First-principles data

1. vanadium dioxide (VO2) [C2/m, No. 12]: HISS (remark: doubtful) calculated bandgap 1.75 eV; vs expt.: VO2 (monoclinic, P21/c): optical gap 0.62 eV (semiconducting phase, just below the 340 K transition, optical measurements)
2. C14H4Br6N4 [P-1]: PBEsol+D3 calculated bandgap 1.58 eV
3. hexagonal tantalum disilicide: HSE06 calculated bandgap 0.00 eV; vs expt.: band gap 0 eV (a metal, no gap)
4. TiZnIn2 [P4/mmm, No. 123]: PBEsol+DMFT calculated bandgap 0.00 eV
5. BaCu2Se2 [Pnma, No. 62], +2.4% biaxial strain in the (001) plane, other dimensions held: HSE06 calculated bandgap 1.63 eV; vs expt.: unstrained BaCu2Se2 (Pnma): band gap 1.63 eV (diffuse reflectance)
6. Cd4Sn2S3Se3 [Cm], on the lattice of Pb4Sn2S3Se3: HSE06 (remark: doubtful: the cells may differ in a second way, such as a distortion that only some of them made, so their differences needn't come from the stated change) calculated bandgap 1.13 eV
7. Ti5Al2C3 [R-3m, No. 166], +1% biaxial strain in the (11-20) plane: HSE12 calculated bandgap 0.00 eV
8. Nb8Sn3AuC4 [Imm2, No. 44]: SG4 calculated bandgap 0.00 eV
9. zinc-blende beryllium oxide: PBEsol+D3(BJ) calculated bandgap 7.38 eV; vs expt.: BeO (P63mc): band gap 10.5 eV
10. AlCuS2 [R-3m, No. 166]: B1WC calculated bandgap 2.56 eV; vs expt.: AlCuS2 (chalcopyrite, I-42d): band gap 3.5 eV (298 K)
11. ZrZnPbAl [Pmmm]: LDA (VWN) calculated bandgap 0.00 eV
12. Ba8Cu3Pd3Zn2 [P1, No. 1]: LDA calculated bandgap 0.00 eV
13. SrCd6ZnAg3 [Amm2, No. 38], at 6 GPa: HSEsol+SOC calculated bandgap 0.00 eV
14. Mg6MnO8 [Fm-3m], +0.5% uniaxial strain along [001]: r2SCAN calculated bandgap 2.93 eV
15. carbon diselenide (CSe2) [P42/mnm, No. 136], at 3 GPa: HSEsol calculated bandgap 1.93 eV
16. CdZnS2 [P3m1], -1% biaxial strain in the (0001) plane: PBE0@PBE calculated bandgap 3.10 eV